Calculated properties

titanium disulphide (No. 136) | SevenNet-l3i5 (machine-learned potential) | volume: 19.9 A^3/atom; vs experiment: TiS2 (C2/m): volume = 39.12 Å³/atom (diffraction)
body-centered cubic vanadium metal, (110) slab, 10.5 Å thick film | GGA-PBEsol | nearest-neighbor distance averaged over all atoms: 2.484 Å | slab thickness d between the centres of the outermost atoms: 8.111 Å | minimum distance between any two atoms: 2.466 Å
Ru₃FeNi₄ (No. 166), point defect Co_Ni (next to 6 Ni and 6 Ru), x_Co = 25% | GGA-PBE | a-axis length: 5.180 Å | cell length c: 12.67 Å | doped-site bond distance d_avg, averaged over the 12 nearest neighbours: 2.589 Å | volume change per atom: 0.181 %
ordered W₀.₅Mo₀.₅O₃ (No. 31), freestanding sheet, thickness 1 layer | r2SCAN+rVV10 | nearest-neighbor distance averaged over all atoms: 1.776 Å | z_max − z_min of the atomic positions: 6.338 Å | a-axis length: 3.703 Å | lattice constant b: 3.811 Å
3C-carborundum (No. 216), (110) slab, 6.2-Å-thick slab passivated with hydrogen | GGA-PBEsol | excess energy per unit surface area vs. the bulk and free H₂ molecules: -0.044 J/m^2
Sr3CdFe2O6 (C2/m) | vdW-DF-cx | volume: 13.9 A^3/atom
ordered Ge₀.₅Si₀.₅O₂ (No. 113), (100) slab, 8.7 Å thick film | HSE06@PBE | ionization potential: 9.77 eV
Pt₂TiSe₆ (No. 164), point defect As_Se (site 1 of 3), 1 in every 24 substituted | GFN1-xTB (tight binding) | DOS near E_F (about ±0.4 eV): 0.886 states/eV per atom
InGaP2 (P3m1), (11-20) surface, 8.1 Å film | GGA-PBE | electron affinity: 3.77 eV
ordered Mg₀.₅Zn₀.₅GeO₃ (No. 146) | MACE-MPA-0 (machine-learned potential) | formation energy per atom: -2.00 eV/atom
ordered Cd₀.₅Zn₀.₅S₀.₅Se₀.₅ (No. 26), (010) slab, 21.1 Å thick film | r²SCAN | surface energy: 0.42 J/m^2
tetragonal VIr, (110) slab, 7.7 Å thick film | GGA-PBE (remark: doubtful: it includes the strain energy of another functional's geometry) | surface energy: 3.01 J/m^2